Computed values

InBP2 in #160, Sn_In center, 1-in-7 replacement
functional: DFT-PBEsol
cell parameter a: 3.614 Å
c lattice constant: 18.90 Å
⟨d_NN⟩ (dopant site, 4-fold coordination): 2.473 Å
relative variation of the volume per atom: -0.253 %

Ga3Sc2AlP3N3 in #8
functional: r2SCAN+rVV10
remark: doubtful: it includes the strain energy of another functional's geometry
heat of formation: -1.0 eV atom⁻¹

FeCo3 in #123, (110) surface plane, 5.3 Å slab
functional: MEAM (force field)
surface energy: 2.3 J/m2

C16 Zr2Ni in #140, (101) surface plane, 4.0 Å slab
functional: DFT-r2SCAN
average DOS within approximately ±0.2 eV of the Fermi level: 1.125 states/eV per atom

LaFeSi in #129, (100) surface plane, 12.1 Å slab
functional: DFT-PBEsol
remark: doubtful
average DOS within approximately ±0.2 eV of the Fermi level: 1.186 states/eV per atom

MgCdI4, sheet
functional: DFT-PBEsol
cell parameter a: 4.174 Å
b: 7.237 Å
mean NN distance: 2.925 Å
thickness between the outermost atoms: 3.395 Å
average bond length from I to its 3 closest atoms: 2.944 Å

In4Se3S in #31
functional: HSE06@PBE
calculated minimum vertical band gap: 1.115 eV

zirconium dioxide (ZrO2) in #137
functional: MACE-MPA-0+D3(BJ) (machine-learned potential)
atomic volume: 12 Å^3/atom
measured: volume 11.13 Å³/atom (diffraction)

cadmium oxide (CdO) in #225, (110) surface plane, 11.7 Å slab
functional: revPBE
work function: 4.6 eV

Ti2Pt2GeSi in #160, (11-20) surface plane, 8.3 Å slab
functional: DFT-r2SCAN
ionization potential: 4.3 eV

BaGa2As2 in P21/c, (010) surface, 19.7 Å film
functional: DFT-PBEsol
ionization potential: 3.5 eV

RbAuIBr2 in #2
functional: DFT-PBE
remark: doubtful: it includes the strain energy of another functional's geometry
formation energy referenced to the C2/m phases of RbAuI3 and RbAuBr3: -1.742 meV per atom

Ti4CN in #65, (100) surface plane, 7.1 Å slab
functional: DFT-PBEsol
average DOS within approximately ±0.2 eV of the Fermi level: 1.012 states/eV per atom

silica (SiO2) in #1, Ga_Si center (site 2 of 4), 1-in-8 replacement
functional: DFT-PBEsol
substitution energy E_sub: 5.8 eV

Ga5P2AsSb2 in Cm, neutral As-on-Sb antisite (site 1 of 2), 30-atom cell
functional: DFT-PBEsol
avg. 1NN radial relaxation around the defect (+ outward, − inward): -0.133 Å
max. displacement of host atoms: 0.151 Å

AuTeI in #14
functional: DFT-PBE
calculated minimum vertical band gap: 1.024 eV
measured: optical gap 0.9 eV (approximate value, spectral reflectance)